Calculated properties

GGA-PBEsol predicts that rhombohedral B5NAs2Sb2 (space group R3m, no. 160) has an enthalpy of formation of 0.4 eV per atom. HSE06 hybrid DFT gives USn3 (space group Pm-3m) (remark: not the ground state; doubtful) a net magnetic moment μ of 0.6 μ_B/atom. PET-MAD-S 1.6 (machine-learned potential) gives monoclinic In5N2As2Sb (space group Cm, no. 8) (remark: without LO-TO splitting) a highest Γ-point phonon frequency of 497 cm^-1. rVV10 gives tetragonal Ni2MnNb (space group I4/mmm, no. 139) (spins parallel) a net magnetic moment μ of 0.6 μ_B/atom. LAK predicts that trigonal GaSiO3 (space group P-31m, no. 162) (+2.25% shear strain between [1-100] and [0001]) (remark: doubtful: the cell may not be fully relaxed) has a hole effective mass (harmonic mean over directions) of 0.615 m_0, a total energy per atom referenced to zero strain of 0.575 meV per atom and a τ of 0.872 GPa. BEEF-vdW predicts that monoclinic NiSi2P3 (space group Cm, no. 8) (Cm order) has an enthalpy of formation of -0.2 eV per atom. DFT-LDA gives tetragonal Zr2N2O (space group I4/mmm, no. 139) (+3% biaxial strain in the (100) plane, other dimensions held) a calculated VBM–CBM gap of 1.6 eV. r2SCAN meta-GGA predicts that hexagonal Al3CuLiNiZr3 (space group P-62c, no. 190) (at 12 GPa) has a DOS within ~0.4 eV of E_F of 0.556 states/eV per atom. GGA-PBEsol predicts that trigonal VSn2Al3Ca3O14 (space group P321, no. 150) (remark: doubtful) has a hole effective mass (harmonic mean over directions) of 1.685 m_0. HSE06 hybrid DFT gives Al3B3Sb4As2 (space group P3m1) (-2.4% biaxial strain in the (0001) plane, other dimensions held) a calculated VBM–CBM gap of 0.0 eV. When GaAgSe2 (I-42d) is measured, the volume is 24.42 Å³/atom (diffraction). HSE06 hybrid DFT gives chalcopyrite GaAgSe2 an atomic volume of 25 Å³/atom. r2SCAN+D3(BJ) gives monoclinic As2TeSeBr2 (space group Pm, no. 6) an enthalpy of formation of -0.3 eV per atom.